Simulation summary

Compound  Symmetry  Case  Method  Remark  Result  measured
HfTiSi4  C2/m  -  LAK  doubtful: it includes the strain energy of another functional's geometry  energy of formation -0.40 eV per atom  -
B2 MgY  Pm-3m  started as CsCl type  GGA-PBEsol  -  volume 26.5 Å³ per atom  volume 27.37 Å³/atom (diffraction)
SnTeSe  -  atomically thin sheet  HSEsol  doubtful: the step to a band edge, which was taken from another method's bands, may not hold here  calculated band gap 0.00 eV  -
trigonal Ni$_{2}$Ge$_{3}$  P-3m1  -  PET-OMat-S (machine-learned potential)  -  elastic constant C44 17.00 GPa; Poisson's ratio (Hill average) 0.433; longitudinal speed of sound in a polycrystal 4.207 km/s; transverse speed of sound in a polycrystal 1.446 km/s; elastic Debye temperature 198.6 K  -
orthorhombic Fe$_{2}$PtPd  Pmmm  lattice fixed to that of Fe$_{2}$PtNi  GGA-PBE  -  density of states within about 0.2 eV of the Fermi level 0.593 states/eV per atom; mean Fermi velocity 4.720 10⁵ m/s; spin polarisation near the Fermi level -30.44 %; largest spin moment on one atom 2.753 μB  -
SnSi5C6  P3m1  -2.4% biaxial strain in the (0001) plane  MACE-MPA-0 (machine-learned potential)  -  energy relative to the unstrained cell 21.11 meV/atom; mean in-plane stress, positive in tension -12.67 GPa  -
Sn$_{3}$GeSSe$_{2}$Te  -  atomically thin sheet, lattice fixed to that of Pb$_{3}$GeSSe$_{2}$Te  HSE  doubtful  ionization potential 4.89 eV  -
trigonal InGaAs$_{2}$  P3m1  (0001) biaxial strain, ε = -1.6%  r²SCAN  -  lowest optical phonon at the zone centre (negative if imaginary) 36.87 cm⁻¹  -